crystal, space group, system, method, remark, result, measured
CoAgZn2, P4/mmm, +0.5% biaxial strain in the (001) plane, PET-MAD-S 1.6 (machine-learned potential), -, strain energy per atom 0.112 meV per atom; mean in-plane stress σ_∥ (positive = tensile) 0.262 GPa, -
KLiTa2S6, "Cmmm, #65", -, r²SCAN, -, average volume per atom 21 A^3/atom, -
ordered CdS0.5Se0.5, "P3m1, #156", -, PBE, -, average volume per atom 28 A^3/atom, -
ordered Hf0.5Zr0.5S2, -, "sheet, in the unit cell of HfTiS4", optB86b-vdW, -, directionally averaged hole effective mass (harmonic mean) 0.242 m_0, -
rutile-type FeF2, -, -0.5% uniaxial deformation along [001], SevenNet-0 (machine-learned potential), without LO-TO splitting, maximum zone-center phonon frequency (no LO-TO splitting) 362 1/cm, unstrained FeF2 (P42/mnm): highest zone-centre phonon 494 cm⁻¹ (Raman)
WVS4, "P-6m2, #187", -, HSE06, -, maximum atom-resolved spin moment 1.124 μB, -
CoCu3, P-6m2, -, EAM (force field), -, bulk elastic modulus 139 GPa, -
rock-salt TiC, Fm-3m, -, MS2, -, average volume per atom 10 A^3/atom, volume 10.13 Å³/atom (diffraction)
Sc3Ga2AlN6, "Cm, #8", "+1.6% (100) biaxial strain, out-of-plane dimension fixed", PBEsol0, -, theoretical lowest direct band-gap energy E_dir 3.986 eV, -
WGe2, I4/mmm, -, r²SCAN+rVV10, -, density of electronic states g(E) within roughly 0.2 eV on either side of the Fermi level 0.202 states/eV per atom; mean Fermi velocity ⟨v_F⟩ 4.743 10⁵ m/s, -
Zr3Co3GeSi2, "P-6, #174", -, AM05, -, average volume per atom 15 A^3/atom, -
ordered Zr0.5Ti0.5Se2, -, "sheet, biaxial strain ε_∥ = +1%", PBEsol, doubtful, density of electronic states g(E) within roughly 0.2 eV on either side of the Fermi level 0.150 states/eV per atom, -